Computed values

Crystal & Symmetry & System & Method & Remark & Result & lab value \\
\hline
orthorhombic Co-Ga-Al compound CoGaAl2 & No. 63 & - & PET-OMat-S (machine-learned potential) & - & VRH shear modulus G 57.35 GPa; E_Hill 145.1 GPa; VRH Poisson's ratio 0.265; polycrystalline longitudinal sound velocity 5.828 km s⁻¹; isotropic aggregate VS 3.296 km s⁻¹; elastic Debye temperature θD 449.0 K & - \\
hexagonal molybdenum aluminum carbide Mo3AlC2 & No. 194 & - & DFT (PBEsol) & - & lowest zone-center optical phonon frequency (negative if imaginary) 51.67 cm⁻¹ & - \\
ZrSe3 & Cmcm & at 1 GPa & HSE06+D3(BJ) & - & calculated minimum direct energy gap 1.251 eV & - \\
Ba6W3O14 & P3 & - & DFT (PBEsol) & doubtful: it relaxed to a cell whose proportions differ from the given one's by over 8% & formation energy from the elements -2.59 eV per atom & - \\
orthorhombic niobium indium carbide Nb3InC & No. 63 & - & DFT (PBEsol) & - & mean atomic volume 15.9 Å³ per atom & - \\
trigonal indium selenide InSe2 & No. 164 & - & HISS & - & mean atomic volume 23.7 Å³ per atom & - \\
hexagonal Mn-Ni-Cd compound MnNi6Cd & No. 187 & - & DFT (PBEsol) & - & magnetization M 0.73 μ_B/atom & - \\
tetragonal lead cadmium telluride Pb6CdTe7 & No. 139 & - & GFN1-xTB (tight binding) & - & lowest zone-center optical phonon frequency (negative if imaginary) 15.26 cm⁻¹ & - \\
hexagonal rubidium scandium sulfide RbScS2 & No. 194 & - & hybrid DFT (HSE06) & - & mean atomic volume 24.3 Å³ per atom & RbScS2 (R-3m): volume = 23.98 Å³/atom (293 K, diffraction) \\
monoclinic zirconium sulfide Zr2S3 & No. 12 & uniaxial [100] strain of -2.25% & TM & - & reflectivity R(λ = 589 nm) 27.83 %; refractive index n (λ = 589 nm) 1.678; optical constant k at λ = 589 nm 1.459; refractive index n (λ = 193 nm) 2.226; optical constant k at λ = 193 nm 1.921 & - \\
NbCo2Ge & Fm-3m & - & MACE-MPA-0 (machine-learned potential) & - & mean atomic volume 13.0 Å³ per atom & - \\
tetragonal lead zinc selenide PbZnSe2 & No. 123 & - & hybrid DFT (HSE06) & doubtful: it includes the strain energy of another functional's geometry & formation energy from the elements -0.40 eV per atom & - \\
tetragonal MnAlGe (manganese aluminum germanide) & No. 107 & - & PBEsol+DMFT & - & largest lasting magnetic moment of any d shell in the paramagnetic regime 0.108 μ_B; largest instantaneous d-shell magnetic moment 1.836 μ_B & - \\
WMo3S4Te4 & P-6m2 & +2.25% shear strain between [11-20] and [1-100] & HSE06+D3(BJ) & - & calculated VBM–CBM gap 0.00 eV & - \\
orthorhombic Sn4Zn4Te3Se5 & No. 35 & 42% unlike-species pairs, Cmm2 ordering & r²SCAN+rVV10 & doubtful: a label or description may not fit the structure that was computed & configurational energy relative to the ordered Cmm2 structure containing 58% unlike pairs 0.545 meV/atom & - \\
tetragonal cadmium magnesium sulfide CdMgS2 & No. 122 & in the PbMgS2 lattice & DFT (r2SCAN) & - & effective mass of electrons 0.22 m_0 & - \\
Zr3PdNiCuAl3 & P-6 & - & MACE-MPA-0 (machine-learned potential) & - & VRH shear modulus G 46.77 GPa; E_Hill 124.4 GPa; elastic stiffness coefficient c11 174.7 GPa; elastic stiffness coefficient c12 83.73 GPa; elastic stiffness coefficient c13 107.1 GPa; elastic stiffness coefficient c33 150.6 GPa & - \\
trigonal SiSn & No. 164 & uniaxial [11-20] strain of +2% & CHGNet 0.3.0 (machine-learned potential) & - & mean atomic volume 27.7 Å³ per atom & - \\
monoclinic indium gallium arsenide In2Ga3As5 & No. 8 & - & GFN1-xTB (tight binding) & - & lowest zone-center optical phonon frequency (negative if imaginary) 26.77 cm⁻¹ & - \\
tetragonal Y-Pd-Zn compound Y2PdZn & No. 123 & - & hybrid DFT (HSE06) & - & lowest zone-center optical phonon frequency (negative if imaginary) 83.68 cm⁻¹ & - \\
RhCo3Ni2 & Amm2 & +2.4% biaxial strain in the (001) plane & DFT (PBEsol) & - & mean atomic volume 11.3 Å³ per atom & - \\
tetragonal U-Pt-Sn compound U2Pt2Sn & No. 127 & - & DFT (r2SCAN) & - & magnetization M 0.90 μ_B/atom & - \\
monoclinic Mg4Zn4TeSSe6 & No. 8 & - & hybrid DFT (HSE06) & - & calculated minimum direct energy gap 2.354 eV & - \\
monoclinic zirconium tin sulfide ZrSnS4 & No. 12 & - & HSE06+D3(BJ) & - & calculated VBM–CBM gap 0.86 eV & - \\
thortveitite-type scandium disilicate & - & under an applied pressure of 3 GPa & DFT (r2SCAN) & - & calculated VBM–CBM gap 5.03 eV & - \\
AgCu2LaBi2 & P-3m1 & - & hybrid DFT (HSE06) & - & calculated VBM–CBM gap 0.00 eV & - \\
monoclinic Ta-W-Ni compound Ta2W3Ni & No. 5 & under an applied pressure of 8 GPa & HSEsol & - & mean atomic volume 15.2 Å³ per atom & - \\
hexagonal Zr4SiCdC2 & No. 187 & - & RPA@r²SCAN & - & formation energy from the elements -0.72 eV per atom & - \\
Ba7Bi3S2 & I4/mmm & - & SevenNet-l3i5 (machine-learned potential) & - & VRH shear modulus G 11.65 GPa; E_Hill 30.91 GPa; elastic stiffness coefficient c11 61.71 GPa; elastic stiffness coefficient c12 20.00 GPa; elastic stiffness coefficient c13 14.87 GPa; elastic stiffness coefficient c33 47.84 GPa & - \\
rhombohedral lithium calcium lead chloride Li2CaPbCl6 & No. 146 & - & r²SCAN+D3(BJ) & doubtful & direction-averaged hole mass mh (harmonic mean) 2.791 m_0 & - \\
trigonal zirconium platinum nickel silicide Zr3Pt2NiSi3 & No. 156 & - & WC & - & calculated minimum direct energy gap 1.268 eV & - \\
Mo2MnS2Se4 & P3m1 & - & r²SCAN+rVV10 & not the ground state; doubtful; without LO-TO splitting & highest phonon wavenumber at q = 0 (without LO–TO splitting) 353 cm⁻¹ & - \\